NaNbS3 [Amm2] by HSE06 (remark: doubtful: it includes the strain energy of another functional's geometry) -> ΔHf -0.93 eV per atom
Zr2N2S [I4/mmm, no. 139] by WC -> average volume per atom 20.4 Å3/atom [experiment: Zr2N2S (P-3m1): volume 14.43 Å³/atom (diffraction)]
EuCoGe3 [I4mm] by PBEsol+U+SOC -> net spin moment 1.37 μB/atom
LaLuScAg3 [I4/mmm, no. 139] by r²SCAN -> D(E) averaged from about 0.4 eV below to about 0.4 eV above EF 0.828 states/eV per atom
Ca2NCl [R-3m, no. 166] by LAK (remark: doubtful: it includes the strain energy of another functional's geometry) -> ΔHf -1.81 eV per atom
CoAg5 [Cmmm, no. 65], fixed PtAg5 cell by r²SCAN (remark: without LO-TO splitting) -> top zone-centre optical mode 168 cm-1
zinc blende CdTe, uniaxially strained by +2% along [001] by GGA-PBEsol (remark: without LO-TO splitting) -> top zone-centre optical mode 142 cm-1 [experiment: unstrained CdTe (F-43m): highest zone-centre phonon 141 cm⁻¹ (Raman scattering)]
TiPdCuIn [F-43m] by HISS+SOC -> calculated Eg 0.00 eV
ordered In2Se2.5S0.5 [Pm, no. 6], fixed Sc4Se5S cell by r²SCAN (remark: without LO-TO splitting) -> top zone-centre optical mode 310 cm-1
M-fergusonite LuNbO4, under biaxial strain of -1% in the (001) plane by HSE06 -> lattice constant a 6.917 Å, b-axis lattice constant 10.75 Å, lattice parameter c 5.035 Å, ρ_calc 7.814 g/cm^3, average nearest-neighbor distance 1.937 Å, minimum distance from O to its nearest neighbors 1.839 Å [experiment: LuNbO4 (C2/c): a = 6.981, b = 10.827, c = 5.041 Å (single crystal, single-crystal X-ray diffraction, on the paper's own axes)]
KRbSiF2Cl4 [Cm] by HSE06 -> calculated Eg 5.91 eV
MgB2GeN4 [I-42m, no. 121] by r²SCAN (remark: doubtful) -> orientationally averaged effective hole mass (harmonic average) 0.682 mₑ
CdSnSSe [P-6m2, no. 187] by r²SCAN+rVV10 -> average volume per atom 23.7 Å3/atom
α-rhombohedral B, under an applied pressure of 10 GPa by r²SCAN -> bulk modulus K 253 GPa [experiment: B (phase not stated) at ambient pressure: bulk modulus 178 GPa (isothermal)]
RaAl2H6 [R3m, no. 160] by r²SCAN+SOC -> ΔHf -0.08 eV per atom
Bi4Se3 [R-3m, no. 166], fixed Sb4Se3 cell by HSE06+D3(BJ) -> calculated Eg 0.00 eV
Ga2S3 [Imm2, no. 44] by GGA-PBEsol (remark: doubtful: two programs disagree under PBEsol) -> Tr(κL)/3 at room temperature 10.81 W/(m·K), lattice thermal conductivity (κxx + κyy + κzz)/3 at room temperature with one isotope per element 11.01 W/(m·K)
Ba2HgS2Br2 [C2/m, no. 12] by SevenNet-0 (machine-learned potential) -> VRH shear modulus G 3.61 GPa, Hill-averaged Young's modulus 9.41 GPa, highest Γ-point phonon frequency of the simulation cell 350.0 cm-1, ν (Hill average) 0.304, longitudinal sound velocity vl (polycrystalline) 1.798 km/s, polycrystalline shear wave velocity 0.954 km/s
ZnGa2Se2S2 [C2, no. 5] by r²SCAN -> ΔHf -0.83 eV per atom
TaNb2Mo2Rh [I4mm, no. 107], under an applied pressure of 4 GPa by GGA-PBEsol -> D(E) averaged from about 0.4 eV below to about 0.4 eV above EF 0.689 states/eV per atom
Ba3LaY3O9 [R3, no. 146] by HSE06 -> calculated direct gap Eg,dir 4.989 eV
CoNiGeSi3 [R3m, no. 160], uniaxially strained by -0.8% along [0001] by r²SCAN -> mean ε_trans 0.199 %
Sc2SnSe4 [C2/m, no. 12] by PET-OMat-S (machine-learned potential) -> ΔHf -1.32 eV per atom
Sr2LuBiO6 [Fm-3m, no. 225] by r²SCAN+D3(BJ) -> effective mass of electrons 0.32 mₑ
MgSiP2O8 [C2/m, no. 12] by r²SCAN+rVV10 -> effective mass of electrons 0.47 mₑ
NbIrCo [P63/mmc, no. 194], uniaxially strained by +3.6% along [11-20] by PET-OMat-S (machine-learned potential) (remark: without LO-TO splitting) -> top zone-centre optical mode 230 cm-1
NbV3Fe4Sb4 [P-43m, no. 215] by PET-OMat-S (machine-learned potential) -> Tr(κL)/3 at room temperature 14.66 W/(m·K), lattice thermal conductivity (κxx + κyy + κzz)/3 at room temperature with one isotope per element 14.74 W/(m·K)
LuCo2Ge2 [I4/mmm], +1.5% uniaxial strain along [001] by r²SCAN -> lattice constant a 3.860 Å, lattice parameter c 10.14 Å, ρ_calc 9.626 g/cm^3, average nearest-neighbor distance 2.446 Å, minimum distance from Ge to its nearest neighbors 2.304 Å, first-shell Ge bond distance (max.) 2.554 Å
NbRh2Al3 [P4/mmm] by r²SCAN-L -> calculated Eg 0.00 eV
ordered Sr0.5Ca0.5PbTe0.5Se1.5 [Pm, no. 6] by HSE06 -> ρ_calc 6.131 g/cm^3, average nearest-neighbor distance 3.067 Å, lattice constant a 7.643 Å, b-axis lattice constant 4.422 Å, lattice parameter c 7.690 Å, angle between the a and c axes of the conventional cell 109.1 °
TaPd [P4/mmm, no. 123] by PET-OMat-S (machine-learned potential) -> ΔHf -0.30 eV per atom
Al3AsSb2 [P63mc, no. 186] by PET-OMat-S (machine-learned potential) -> single-crystal elastic constant C44 25.82 GPa, ν (Hill average) 0.258, HV (empirical estimate) 4.607 GPa, longitudinal sound velocity vl (polycrystalline) 4.860 km/s, polycrystalline shear wave velocity 2.777 km/s, Debye temperature from elastic constants 302.8 K